HSE06+D3 predicts that elemental nitrogen (C222₁) (remark: without LO-TO splitting) has a highest-frequency Γ mode without LO–TO splitting of 2554 cm⁻¹. When N2 (Pa-3) is measured, the highest zone-centre phonon is 2328 cm⁻¹ (Raman).

PET-MAD-S 1.6 (machine-learned potential) gives F₆GaGeTl (P3) (remark: without LO-TO splitting) a highest-frequency Γ mode without LO–TO splitting of 587 cm⁻¹.

PET-MAD-S 1.6+D3(BJ) (machine-learned potential) predicts that F₆PbPd (R3̄) (biaxially strained by +2% in the (0001) plane) (remark: without LO-TO splitting) has a highest-frequency Γ mode without LO–TO splitting of 556 cm⁻¹.

GGA-PBEsol gives ordered HfS₀.₅Se₀.₅Te (Imm2) (remark: without LO-TO splitting) a highest-frequency Γ mode without LO–TO splitting of 255 cm⁻¹.

PET-OMat-S (machine-learned potential) predicts that Pt₃SiSn₂Ti₃ (P3m1) (remark: without LO-TO splitting) has a highest-frequency Γ mode without LO–TO splitting of 317 cm⁻¹.

N12 gives AlF₆HgRb (P312) (remark: without LO-TO splitting) a highest-frequency Γ mode without LO–TO splitting of 556 cm⁻¹.

HSE gives HfInLiPt (F4̄3m) (remark: without LO-TO splitting) a highest-frequency Γ mode without LO–TO splitting of 378 cm⁻¹.

MACE-MPA-0 (machine-learned potential) predicts that MoO₆RbS (P312) (remark: without LO-TO splitting) has a highest-frequency Γ mode without LO–TO splitting of 722 cm⁻¹.

rVV10 gives CN₂OS₂ (P2₁2₁2₁) (under 1 GPa) (remark: without LO-TO splitting) a highest-frequency Γ mode without LO–TO splitting of 2138 cm⁻¹.

r²SCAN gives GaGeK (P6₃/mmc) (remark: without LO-TO splitting) a highest-frequency Γ mode without LO–TO splitting of 276 cm⁻¹.

r²SCAN+D3(BJ) gives ordered Mo₀.₅W₀.₅Se₁.₇₅S₀.₂₅ (Cm) (remark: without LO-TO splitting) a highest-frequency Γ mode without LO–TO splitting of 413 cm⁻¹.

r²SCAN gives AgCsRbSb (Ama2) (biaxially strained by +1.5% in the (001) plane) (remark: without LO-TO splitting) a highest-frequency Γ mode without LO–TO splitting of 181 cm⁻¹.

GGA-PBEsol gives ordered Al₀.₈Ga₀.₂N (R3̄m) (remark: without LO-TO splitting) a highest-frequency Γ mode without LO–TO splitting of 829 cm⁻¹.

HSE gives beta-cristobalite silicon(IV) oxide (I4̄2d) (biaxially strained by +3% in the (110) plane) (remark: without LO-TO splitting) a highest-frequency Γ mode without LO–TO splitting of 1167 cm⁻¹. Experimentally, unstrained SiO2 (P42/mnm) has a highest zone-centre phonon of 966.2 cm⁻¹ (Raman).

PET-OMAD-S (machine-learned potential) gives Na3YO3 (Pm-3m) (remark: without LO-TO splitting) a highest-frequency Γ mode without LO–TO splitting of 388 cm⁻¹.

HSEsol gives Al₂FeIr₂PtTi₂ (P4̄m2) (remark: without LO-TO splitting) a highest-frequency Γ mode without LO–TO splitting of 392 cm⁻¹.